First-principles data

At the HISS level, Y10PN (No. 10) shows a calculated E_gap of 0.0 eV.
According to MS2, RbKAuAs (No. 11) ((010)-plane biaxial strain: -2.25%) has a calculated E_gap of 1.1 eV.
At the DD-r2SCANH level, Ca3Sn2O7 (No. 65) shows a calculated E_gap of 4.8 eV.
At the GFN1-xTB (tight binding) level, B4N2PAs (No. 160) (ε_[0001] = -1.5%, uniaxial) shows a calculated E_gap of 0.4 eV.
At the DFT-HSE06 level, MoAl (No. 51) shows a calculated E_gap of 0.0 eV.
At the DFT-r2SCAN level, VMoIrAu (No. 47) shows a calculated E_gap of 0.0 eV.
According to r2SCAN+rVV10+SOC, Ta4NiIr7 (No. 12) ((001)-plane biaxial strain: +2%) has a calculated E_gap of 0.0 eV.
According to r2SCAN+SOC, cubic BaFeO3 (No. 221) (pressure: 6 GPa) has a calculated E_gap of 0.0 eV.
According to HSE12, YAlCO (No. 166) has a calculated E_gap of 1.5 eV.
According to DD-RSH-CAM, Ti2Sn3C5 (No. 160) has a calculated E_gap of 1.5 eV.
At the r2SCAN-L level, MnFeAl2 (No. 123) ((100) biaxial strain, ε∥ = +2%, ε⊥ = 0) shows a calculated E_gap of 0.0 eV.
According to DFT-HSE06, Pb3SiO8 (R-3) has a calculated E_gap of 0.5 eV.
According to DFT-PBEsol, BaAg2Sb4 (No. 70) has a calculated E_gap of 0.0 eV.
According to DFT-HSE06, Ti4IrCu3 (No. 99) has a calculated E_gap of 0.0 eV.
At the revM11 level, PtZnF6 (R-3) shows a calculated E_gap of 10.5 eV.
At the r2SCAN+rVV10 level, Ni3C (trinickel carbide) (No. 167) (ε_[11-20] = -1%, uniaxial) shows a calculated E_gap of 0.0 eV.
At the r2SCANh level, RbCd3ZnPAs2 (No. 25) (keeping the RbMg3ZnPAs2 lattice) shows a calculated E_gap of 1.0 eV.
At the HSEsol level, C2HgN2 (No. 122) (pressure: 1 GPa) shows a calculated E_gap of 5.9 eV.
According to DFT (LDA), VTe4 (No. 15) has a calculated E_gap of 0.0 eV.
At the HISS level, AgSn (No. 10) shows a calculated E_gap of 0.0 eV.
At the DFT-PBEsol level, Pd3Au (No. 139) shows a calculated E_gap of 0.0 eV.
At the DFT (LDA) level, In2GaN3 (P-3m1) (+1% biaxial strain in the (0001) plane) shows a calculated E_gap of 0.2 eV.
At the DFT-HSE06 level, SrCaBi2B2S8 (Cm) shows a calculated E_gap of 2.8 eV.
According to DFT-PBEsol, BaZrO3 (barium zirconium oxide) (No. 140) ((001)-plane biaxial strain: +3%) has a calculated E_gap of 3.0 eV. When unstrained BaZrO3 (cubic perovskite, Pm-3m) is measured, the band gap is 5.3 eV.
At the DFT-r2SCAN level, AlHF2 (C2/c) shows a calculated E_gap of 6.6 eV.
At the DSH level, AgInSTe (No. 9) shows a calculated E_gap of 1.5 eV.
According to DFT-HSE06, Zr5TaIr2 (No. 115) has a calculated E_gap of 0.0 eV.
At the SCAN+rVV10 level, Ca2HfZrSbP3 (No. 6) shows a calculated E_gap of 0.0 eV.
According to BEEF-vdW, Si2CSn (No. 42) ((010)-plane biaxial strain: -1.5%) has a calculated E_gap of 0.0 eV.
According to LDA+U, CuC2N2S2 (P-1) has a calculated E_gap of 0.6 eV. Measurements on it find a band gap of 1.3 eV (triclinic chain structure, powder, diffuse reflectance).
According to MS2, TaRu2Sb (No. 123) has a calculated E_gap of 0.0 eV.
At the HSE12s level, CdZn2Se2Te (P3m1) shows a calculated E_gap of 0.8 eV.